[HSE06 hybrid DFT] ordered Ga₀.₅Al₀.₅P (P2/m, monoclinic): unit-cell parameter a = 6.679 Å, lattice constant b = 3.858 Å, cell length c = 6.843 Å, calculated density = 3.159 g cm⁻³, mean NN distance = 2.297 Å, β angle of the conventional unit cell = 109.0 deg
[r2SCAN meta-GGA] HfTaGa (Ima2, orthorhombic): unit-cell parameter a = 5.161 Å, lattice constant b = 6.470 Å, cell length c = 6.463 Å, calculated density = 13.21 g cm⁻³, mean NN distance = 2.694 Å, average distance from Ga to its 10 nearest neighbors = 2.729 Å
[r2SCAN meta-GGA] Cd3Zn5Se4Te4 (R3m), Br substituting for Se (site 2 of 4), 8.33% Br: unit-cell parameter a = 4.313 Å, cell length c = 84.52 Å, ⟨d⟩ from the doped site to its 4 NNs = 2.835 Å, change in cell volume per atom = 1.586 %
[DFT (PBEsol)] uranium dibismuthide (P4/nmm, tetragonal), substitutional Mg on the Bi site (MgBi) (5-fold site), doped with 25% magnesium (remark: not the ground state): unit-cell parameter a = 4.495 Å, cell length c = 8.486 Å, ⟨d⟩ from the doped site to its 5 NNs = 3.217 Å, change in cell volume per atom = 0.244 %
[r2SCAN meta-GGA] arsenopyrite-type RhP2 (P21/c): unit-cell parameter a = 5.766 Å, lattice constant b = 5.810 Å, cell length c = 5.858 Å; vs expt.: a = 5.74, b = 5.79, c = 5.83 Å (powder, on the paper's own axes)
[DFT (PBEsol)] FeRh₂Se₄ (P1̄, triclinic), substitutional Cr on the Fe site (CrFe), substituted fraction x = 1/4: unit-cell parameter a = 3.653 Å, lattice constant b = 6.252 Å, cell length c = 6.371 Å, ⟨d⟩ from the doped site to its 8 NNs = 2.545 Å, change in cell volume per atom = 1.310 %
[r2SCAN+rVV10] TiSnPt2S8 (P3m1), As substituting for S (site 5 of 8), 1 in 32: unit-cell parameter a = 3.561 Å, cell length c = 21.71 Å, ⟨d⟩ from the doped site to its 3 NNs = 2.457 Å, change in cell volume per atom = -1.076 %
[r2SCAN meta-GGA] InAl₅As₃Sb₃ (P3m1, trigonal), substitutional Pb on the In site (PbIn), substituted fraction x = 1/4: unit-cell parameter a = 4.258 Å, cell length c = 20.89 Å, ⟨d⟩ from the doped site to its 4 NNs = 2.774 Å, change in cell volume per atom = 0.989 %
[HSE06 hybrid DFT] CaSi₂O₅ (P1̄, triclinic): unit-cell parameter a = 6.559 Å, lattice constant b = 7.240 Å, cell length c = 7.557 Å; vs expt.: a = 7.243, b = 7.546, c = 6.501 Å (single crystal, single-crystal X-ray diffraction, on the paper's own axes)
[r2SCAN meta-GGA] purple plague (AuAl₂): unit-cell parameter a = 6.005 Å; vs expt.: a = 6 Å (face-centred cubic)
[DFT (PBEsol)] CuVO₃ (Cm, monoclinic): unit-cell parameter a = 10.82 Å, lattice constant b = 3.138 Å, cell length c = 4.759 Å, calculated density = 3.611 g cm⁻³, mean NN distance = 1.734 Å, β angle of the conventional unit cell = 112.4 deg
[r2SCAN meta-GGA] δ-molybdenum mononitride (P6₃mc, hexagonal), substitutional La on the Mo site (LaMo) (site 1 of 2), substituted fraction x = 1/16: unit-cell parameter a = 5.841 Å, cell length c = 5.687 Å, ⟨d⟩ from the doped site to its 6 NNs = 2.403 Å, change in cell volume per atom = 4.568 %
[r2SCAN meta-GGA] trigonal LN, substitutional Ru on the Nb site (RuNb), substituted fraction x = 1/8: unit-cell parameter a = 5.125 Å, cell length c = 13.82 Å, ⟨d⟩ from the doped site to its 6 NNs = 1.963 Å, change in cell volume per atom = -0.952 %
[r2SCAN meta-GGA] ordered Sr₀.₇₅Ca₀.₂₅Ag (P4/mmm, tetragonal), substitutional Pb on the Ag site (PbAg), substituted fraction x = 1/16: unit-cell parameter a = 5.473 Å, cell length c = 7.710 Å, ⟨d⟩ from the doped site to its 14 NNs = 3.598 Å, change in cell volume per atom = 1.285 %
[r2SCAN meta-GGA] Ta₅V₂C₇ (R3̄m, rhombohedral), substitutional W on the Ta site (W(Ta)) (site 3 of 3), doped with 20% tungsten: unit-cell parameter a = 3.096 Å, cell length c = 52.69 Å, ⟨d⟩ from the doped site to its 6 NNs = 2.172 Å, change in cell volume per atom = -1.111 %
[HSE06 hybrid DFT] Ag3AsS4 (I-42m): unit-cell parameter a = 5.762 Å, cell length c = 11.14 Å
[r2SCAN meta-GGA] ordered Si₀.₅Sn₀.₅ (Cm, monoclinic), substitutional Sb on the Sn site (SbSn) (site 5 of 5), substituted fraction x = 1/15: unit-cell parameter a = 7.426 Å, lattice constant b = 4.268 Å, cell length c = 17.41 Å, ⟨d⟩ from the doped site to its 4 NNs = 2.714 Å, change in cell volume per atom = 0.534 %
[r2SCAN meta-GGA] MoPtNi₂ (Pnma, orthorhombic), substitutional Au on the Pt site (AuPt), substituted fraction x = 1/8: unit-cell parameter a = 9.278 Å, lattice constant b = 4.313 Å, cell length c = 5.153 Å, ⟨d⟩ from the doped site to its 12 NNs = 2.669 Å, change in cell volume per atom = 0.478 %
[r2SCAN meta-GGA] Ti₃Ta₄SiC₄ (P3m1, trigonal), substitutional Hf on the Ta site (HfTa) (site 1 of 4), substituted fraction x = 1/16: unit-cell parameter a = 3.096 Å, cell length c = 18.76 Å, ⟨d⟩ from the doped site to its 12 NNs = 3.077 Å, change in cell volume per atom = 0.886 %
[r2SCAN meta-GGA] Ga₆P₅Sb (P3m1, trigonal), substitutional In on the Ga site (InGa) (site 2 of 6), substituted fraction x = 1/24: unit-cell parameter a = 3.935 Å, cell length c = 19.51 Å, ⟨d⟩ from the doped site to its 4 NNs = 2.580 Å, change in cell volume per atom = 1.023 %
[r2SCAN meta-GGA] Pd5Al6 (C2/m), Zn substituting for Al (12-fold site), 1 in 30: unit-cell parameter a = 7.440 Å, lattice constant b = 12.63 Å, cell length c = 4.253 Å, ⟨d⟩ from the doped site to its 12 NNs = 2.817 Å, change in cell volume per atom = -0.118 %
[r2SCAN meta-GGA] Ta₃TiV₂C₆ (P3m1, trigonal), substitutional Si on the C site (Si(C)) (site 2 of 6), substituted fraction x = 1/24: unit-cell parameter a = 3.105 Å, cell length c = 15.08 Å, ⟨d⟩ from the doped site to its 6 NNs = 2.367 Å, change in cell volume per atom = 2.346 %
[r2SCAN meta-GGA] HfCoNi4 (F-43m), Cu substituting for Ni, 1 in 16: unit-cell parameter a = 6.651 Å, ⟨d⟩ from the doped site to its 6 NNs = 2.360 Å, change in cell volume per atom = 0.349 %
[r2SCAN meta-GGA] Pd₉AgBi₂ (P4/mmm, tetragonal), substitutional Au on the Pd site (AuPd) (site 2 of 4), substituted fraction x = 1/18: unit-cell parameter a = 4.051 Å, cell length c = 12.29 Å, ⟨d⟩ from the doped site to its 12 NNs = 2.927 Å, change in cell volume per atom = 1.112 %